NbAl₃CN₃ [P3m1, no. 156] / GGA-PBEsol / formation energy from the elements -0.79 eV per atom
oxygen [Cmme, no. 67] / rVV10 (remark: doubtful: it relaxed to a cell whose proportions differ from the given one's by over 8%) / electron band mass 0.53 m_0
VPt₂Te₆ [P3̄m1, no. 164] / rev-vdW-DF2 / magnetization M 0.18 μB per atom
Y₃AlO₆ [R3, no. 146] / MACE-MPA-0 (machine-learned potential) (remark: without LO-TO splitting) / highest phonon wavenumber at q = 0 (without LO–TO splitting) 613 1/cm
IrGeTe4 [P2/m] / rVV10 / D(E) averaged from about 0.2 eV below to about 0.2 eV above EF 0.447 states/eV per atom / polycrystalline shear modulus in the Voigt-Reuss-Hill approximation 27.85 GPa / VRH-averaged elastic modulus E 71.29 GPa / VRH Poisson's ratio 0.280 / polycrystalline longitudinal elastic wave velocity vl 3.398 km s⁻¹ / polycrystalline transverse sound velocity 1.879 km s⁻¹
TiCo₂ [I4₁/amd, no. 141] / DFT-LDA / D(E) averaged from about 0.4 eV below to about 0.4 eV above EF 1.126 states/eV per atom
SrVF6 [R-3m], on the lattice of BaVF6 / HSE06 hybrid DFT / calculated bandgap energy 3.27 eV
Ba₂Na₄Sn₂SeS₅Te₂ [Cm, no. 8] / HLE16 / orientationally averaged effective hole mass (harmonic average) 1.827 m_0
Mg₆Rh₂Pt [P3̄m1, no. 164], +1% biaxial strain in the (0001) plane / r2SCAN meta-GGA / perpendicular strain ε⊥ along the (0001) normal -0.562 %
Tl₅Sn₃ [P4/mmm, no. 123] / WC / D(E) averaged from about 0.2 eV below to about 0.2 eV above EF 0.505 states/eV per atom
BeGa2Te4 [I-4], +2% biaxial strain in the (001) plane / GGA-PBEsol / volume 28.4 A^3/atom
Rb₂N₂F [C2/m, no. 12] / r2SCAN meta-GGA / lattice parameter along the a axis 7.321 Å / unit-cell parameter b 3.999 Å / c-axis lattice parameter 7.937 Å / calculated density 3.368 g cm⁻³ / avg. NN distance rNN 2.158 Å / β (conventional cell) 112.3 deg
MnRu2Sb [Fm-3m] / r2SCAN+SOC / D(E) averaged from about 0.2 eV below to about 0.2 eV above EF 0.593 states/eV per atom / maximum atom-resolved spin moment 3.741 μB / maximum on-site orbital magnetic moment (absolute value) 0.023 μB; vs expt.: ordered moment 4.4 μB (for Mn, neutron diffraction)
Co₆In₂SnSb [P6̄m2, no. 187] / PET-OMat-S (machine-learned potential) / formation energy from the elements 0.15 eV per atom
C₁₆H₁₁ClO [P1, no. 1] / r2SCAN+rVV10 (remark: doubtful: it includes the strain energy of another functional's geometry) / formation energy from the elements -0.09 eV per atom
TiMnCrO₆ [P312, no. 149] / SCAN+rVV10 (remark: not the ground state; doubtful: it includes the strain energy of another functional's geometry) / formation energy from the elements -2.55 eV per atom